Compound & Space group & Case & observed & Theory & Cell volume per atom [Å³ per atom] \\
\hline
SnBiAs2 & R3m & - & - & rVV10 & 28.7 \\
Ag3TlGa2S6 & I-4 & - & - & PET-OMAD-S (machine-learned potential) & 22.2 \\
body-centered cubic elemental tantalum & - & biaxial ε∥ = -0.5%, (111) plane & unstrained Ta (Im-3m): volume = 18.06 Å³/atom (diffraction) & DFT-LDA & 17.1 \\
Ag2Au6InSb & C2 & - & - & DFT (PBEsol) & 18.0 \\
Ge5H10N2Te2 & C2/c & at 6 GPa & - & r²SCAN+rVV10 & 12.5 \\
Cs2BaCd2S4 & C2/m & - & - & PET-MAD-S 1.6 (machine-learned potential) & 32.5 \\
Ca8Ir & Fm-3m & - & - & SG4 & 37.9 \\
Mg2AgF5 & Cmcm & biaxial ε∥ = -1%, (001) plane & - & HISS+SOC & 12.4 \\